With r2SCAN+D3(BJ)+SOC, we obtain for Ga3Al2As5 (space group I-4m2) a calculated minimum direct energy gap of 1.419 eV. Measurements on Al0.40Ga0.60As (alloy, F-43m) find a band gap of 1.92 eV (film, 296 K, band-edge photoluminescence peak energy, composition by AES).
With r2SCAN, we obtain for InBNP (space group P3m1) (at 5 GPa) an atomic volume of 13.4 Å³/atom.
Calculations on YTlSTe (space group R3m) with r2SCAN yield a directional harmonic mean hole mass ⟨1/m_h*⟩⁻¹ of 0.340 m_0.
Calculations on lithium iodide (LiI) (space group P6₃/mmc) with r2SCAN yield a D_calc of 3.455 g/cm³, an average nearest-neighbor distance of 2.795 Å, a unit-cell edge length a of 4.841 Å, a c of 6.340 Å and an average nearest-neighbor distance at the 5-coordinate I site of 2.945 Å. When it is measured, a = 4.48 Å (hexagonal). When LiI (Fm-3m) is measured, the density is 4.08 g/cm³ (theoretical density).
With PBEsol, we obtain for Ra₂AuInO₄ (space group P4/mmm) (+0.75% (110) biaxial strain) (remark: without LO-TO splitting) a highest-frequency Γ mode without LO–TO splitting of 622 cm^-1.
Calculations on GaAlPN (space group P3m1) with PET-OMat-S (machine-learned potential) yield a compression modulus of 99 GPa.
With optB86b-vdW, we obtain for TaNb₃V₄Al₄ (space group Pmm2) a DOS near E_F (about ±0.4 eV) of 0.891 states/eV per atom.
With PBEsol, we obtain for Cs₂SnBr₄I₂ (space group I4/mmm) (remark: doubtful) a directional harmonic mean hole mass ⟨1/m_h*⟩⁻¹ of 0.887 m_0.
With HSE06, we obtain for ZrTiP₂O (space group C2/m) a DOS near E_F (about ±0.2 eV) of 0.116 states/eV per atom.
With vdW-DF-cx, we obtain for cesium hexafluoroosmate(V) (CsOsF₆) (space group R3̄) ([11̄00] axis strained uniaxially by -1.5%) a largest atomic spin magnetic moment of 2.166 Bohr magnetons.
Calculations on PdAuZn (space group Cm) ((001) plane strained biaxially by -2.25%, remaining dimensions unchanged) with PBEsol yield a DOS near E_F (about ±0.2 eV) of 0.212 states/eV per atom, a strain energy of 19.00 meV/atom and a mean in-plane stress σ_∥ (positive = tensile) of -9.656 GPa.
Calculations on MoPt₂ (space group Immm) ([010] axis strained uniaxially by -1%) with MEAM (force field) yield a lowest q = 0 optical phonon frequency ν_opt (minus sign if imaginary) of 89.78 cm^-1.
Calculations on AgCu2AsSe4 (space group I-42m) (on the lattice of AgCu2AsS4) with HISS yield a calculated bandgap energy of 1.36 eV.
With Stillinger-Weber (force field), we obtain for CdZnTe2 (space group Pmc21) a highest zone-center phonon frequency of the computed cell of 264.9 cm^-1.
Calculations on Y₂PdAg (space group Amm2) with PBEsol yield an atomic volume of 22.6 Å³/atom.
Calculations on GaAl2N3 (space group P3m1) (+2% biaxial strain in the (0001) plane) with DD-r2SCANH yield a calculated minimum direct energy gap of 4.800 eV. As measured, GaAl2N3 (alloy, P63mc) has a band gap of 4.87 eV (film, optical transmittance and reflectance).
With PET-MAD-S 1.6 (machine-learned potential), we obtain for Cu2HgSiSe3S (space group Cm) a compression modulus of 64 GPa.
With PBEsol, we obtain for Mn₄Al₃Ge (space group P4/mmm) a lowest q = 0 optical phonon frequency ν_opt (minus sign if imaginary) of 110.9 cm^-1.
Calculations on TaMoPd₁₀ (space group C2/m) with WC+SOC yield a calculated bandgap energy of 0.00 eV.
With r2SCAN, we obtain for Sr₂GaGe (space group Amm2) (at the lattice parameters of Ca₂GaGe) a DOS near E_F (about ±0.2 eV) of 0.369 states/eV per atom, an average v_F of 3.309 10⁵ m/s, a directionally averaged bare plasma frequency of 2.189 eV and an orientationally averaged ρλ figure of merit of 38.57 10⁻¹⁶ Ω m².
Calculations on Na2YBiTe3Se (space group Pm) (-1% biaxial strain in the (010) plane) with HISS yield a calculated minimum direct energy gap of 2.462 eV.
Calculations on ScSbO₄ (space group C2/m) with HSE06 yield an enthalpy of formation of -2.35 eV per atom.
Calculations on LaNi2Ag3 (space group P6/mmm) with SevenNet-l3i5 (machine-learned potential) yield a compression modulus of 91 GPa.
With r2SCAN, we obtain for Ba2CuN2 (space group I4/mmm) (remark: doubtful: two programs disagree under PBEsol) a c-axis unscreened plasma energy of 0.269 eV and a (ρλ)_c of 2091 10⁻¹⁶ Ω m².